DFT results

crystal, symmetry, case, functional, remark, result, observed
monoclinic Ir2PtNiSi4, "Pm, #6", "Au dopant on an Ir site (Au(Ir)) (next to 2 Ir, 2 Ni and 6 Si), 1 out of 8", PBEsol, -, substitution energy 1.7 eV, -
Zr2InC MAX phase, -, "Sn dopant on an In site (Sn(In)), 1 out of 8", SevenNet-0 (machine-learned potential), -, substitution energy -0.3 eV, -
SrZn2AsSb, P3m1, "(11-20) surface, 6.5 Å film", PBE, doubtful: it includes the strain energy of another functional's geometry, surface energy 0.5 J/m², -
PtPdSi2, Pmn21, "(010) surface, 16.6 Å film", r²SCAN, -, density of states within about 0.2 eV of the Fermi level 0.348 states/eV per atom, -
chalcopyrite ZGP, -, -, LDA, -, lattice constant a 5.375 Å; lattice constant c 10.64 Å; density 4.322 g/cm³; mean distance to the nearest neighbour 2.318 Å; mean distance from Ge to its 4 nearest neighbours 2.322 Å, "a = 5.465, c = 10.708 Å (chalcopyrite, single crystal), density 4.17 g/cm³ (chalcopyrite)"
tetragonal Fe2As, P4/nmm, -, PBE, -, lattice constant a 3.669 Å; lattice constant c 5.787 Å, "a = 3.634, c = 5.985 Å (Cu2Sb type)"
WP, P-6m2, -, PET-OMAD-S (machine-learned potential), -, formation energy -0.5 eV per atom, -
Pb3SnO4, Pm, -, PBE+D3(BJ), -, formation energy -1.2 eV per atom, -
Bi3Se4, R-3m, -, PBE+D3(BJ), -, formation energy -0.3 eV per atom, "formation enthalpy -204.5 kJ/mol (powder, 298 K, EMF of concentration cells)"
monoclinic SnGeSe4, "C2/m, #12", "2D sheet, 2 layers thick", PBEsol+D3(BJ), -, electron affinity 5.5 eV, -
quartz (silicon dioxide), "P3_221, #154", -, PET-OMAD-S+D3(BJ) (machine-learned potential), -, volume 12 Å³ per atom, volume 12.62 Å³/atom (diffraction)
trigonal Mo2STe3, "P3m1, #156", "Sb dopant on a Te site (Sb(Te)) (site 3 of 3), 8.33% Sb doping", LDA, doubtful, net spin moment of the cell 0.342 μB; largest spin moment on one atom 0.049 μB, -